Calculated properties

HSE06 run on Ba₂NiF₆ (No. 64) finished: max abs(m) in Ni atomic spheres = 1.72 μB; vs expt.: Ba2NiF6 (tetragonal, I4/mmm): ordered moment 1.9 μB (for Ni, 4.2 K)
HSE06 run on NiSn(BO₃)₂ (No. 148) finished: max abs(m) in Ni atomic spheres = 1.75 μB
HSE06 run on Cs3KMn2Br8 (P-3m1) finished: max abs(m) in Mn atomic spheres = 4.38 μB
HSE06 run on CeTaN2S (P4mm) finished: max abs(m) in Ce atomic spheres = 0.92 μB
HSE06 run on AgCoIO₆ (No. 5) finished: max abs(m) in Ag atomic spheres = 0.55 μB
HSE06 run on RbCd(SO₄)₂ (No. 147) finished: max abs(m) in O atomic spheres = 0.13 μB
HSE06 run on LaCo₂SiP (No. 107) finished: max abs(m) in Co atomic spheres = 1.22 μB
HSE06 run on NpSb₂O₆ (No. 12) finished: max abs(m) in Np atomic spheres = 0.83 μB
HSE06 run on K₂Mn₃F₈ (No. 12) finished: max abs(m) in Mn atomic spheres = 4.26 μB
HSE06 run on Rb4LiMn3Br12 (Im-3m) finished: max abs(m) in Mn atomic spheres = 4.39 μB
HSE06 run on goethite (iron(III) oxyhydroxide) (No. 62) finished: max abs(m) in Fe atomic spheres = 3.97 μB; vs expt.: ordered moment 3.8 μB (powder, for Fe, quoted from Bocquet and Kennedy)
HSE06 run on Tl2AgVBr6 (P-1) finished: max abs(m) in V atomic spheres = 1.84 μB
HSE06 run on YbPd(CO₃)₂ (No. 2) finished: max abs(m) in Yb atomic spheres = 0.96 μB, max abs(m) in Pd atomic spheres = 0.74 μB
HSE06 run on C₁₁H₁₀ClCuN₃O₂ (No. 2) finished: max abs(m) in Cu atomic spheres = 0.73 μB
HSE06 run on CoMnSeO₆ (No. 15) finished: max abs(m) in Mn atomic spheres = 3.44 μB
HSE06 run on CuMnP2O7 (C2) finished: max abs(m) in Mn atomic spheres = 4.15 μB, max abs(m) in Cu atomic spheres = 0.80 μB